DFT results

Formula & Symmetry & Theory & Remark & Formation energy per atom [eV per atom] & experimental value \\
\hline
Pb2HfZrO6 & Fm-3m, cubic & GGA-PBEsol & - & -2.51 & - \\
CsCl-type CoAl & - & GGA-PBE & - & -0.61 & formation enthalpy = -26.4 kcal/mol (CsCl type) \\
Sc3In2BN6 & P3m1, trigonal & GGA-PBEsol & - & -0.71 & - \\
ScBiO3 & R32, rhombohedral & SevenNet-l3i5 (machine-learned potential) & - & -2.29 & - \\
TaWS4 & P-6m2, hexagonal & PET-OMat-S (machine-learned potential) & doubtful: it includes the strain energy of another functional's geometry & -0.91 & - \\
PbCaHf2O6 & I-42m, tetragonal & GGA-PBE & - & -2.94 & - \\
VMo2GeSi5 & Cm, monoclinic & LDA & doubtful: it includes the strain energy of another functional's geometry & -0.49 & - \\
TiVSi4 & F222, orthorhombic & MACE-MPA-0 (machine-learned potential) & - & -0.50 & - \\
IrNi3Si4 & Pmc21, orthorhombic & r²SCAN & - & -0.54 & - \\
Y6TeO12 & R-3, rhombohedral & r²SCAN & doubtful: it includes the strain energy of another functional's geometry & -3.47 & - \\
alpha-quartz SiO2 & P3221 & LDA & doubtful: it includes the strain energy of another functional's geometry & -3.15 & formation enthalpy = -910.86 kJ/mol (low quartz, 298.15 K, fluorine combustion calorimetry) \\
LaFeSe3 & Pm-3m, cubic & LDA & - & -0.90 & - \\
Mg3SeTe2 & Imm2, orthorhombic & GGA-PBEsol & - & -0.94 & - \\
HfTiTaN3 & P3m1, trigonal & optB86b-vdW & doubtful: it includes the strain energy of another functional's geometry & -1.67 & - \\
Pb2ZnS3 & P3m1 & MACE-MPA-0 (machine-learned potential) & - & -0.46 & - \\
In4GaPAs4 & I4mm, tetragonal & GGA-PBE & - & -0.02 & - \\
HfRuN2 & P-6m2, hexagonal & PET-OMat-S (machine-learned potential) & - & -0.22 & - \\
TaNbO5 & Pmn21, orthorhombic & RPBE & doubtful: it includes the strain energy of another functional's geometry & -2.60 & - \\
BaSrZr2O6 & Pmm2, orthorhombic & PW91 & doubtful: it includes the strain energy of another functional's geometry & -3.34 & - \\
NbVN2 & P3m1, trigonal & PET-OMat-S (machine-learned potential) & - & -0.81 & - \\
ordered ZnS0.5Se0.5 & P3m1, trigonal & GGA-PBEsol & - & -0.72 & - \\
rock-salt BP & - & GGA-PBE & - & 0.64 & BP (F-43m): formation enthalpy = -115.5 kJ/mol, or -0.5984 eV/atom (298 K, fluorine combustion calorimetry) \\
SnGeBi4Se8 & C2/m, monoclinic & vdW-DF-C09 & - & -0.42 & - \\
Sr2Pb2O3S & Fmm2 & LDA & doubtful: it includes the strain energy of another functional's geometry & -1.87 & - \\
WCu & P4/nmm, tetragonal & MACE-MPA-0 (machine-learned potential) & - & 0.33 & - \\
Fe2AlB2 & Cmmm, orthorhombic & WC & doubtful: it includes the strain energy of another functional's geometry & -0.43 & - \\
Mn2RuPtAs2 & Pmn21, orthorhombic & GGA-PBEsol & - & -0.15 & - \\
CuPt-ordered Ga0.5Al0.5As & - & PBE+D3 & - & -0.43 & - \\
ZrSeTe & R3m, rhombohedral & optB88-vdW & - & -1.03 & - \\
Li2Co3CuB & Fd-3m, cubic & GGA-PBE & - & 0.07 & - \\
Na2SrCdSb2 & Pmc21 & GGA-PBEsol & - & -0.62 & - \\
BaSrHf2O6 & P4/mmm, tetragonal & SevenNet-0 (machine-learned potential) & - & -3.41 & - \\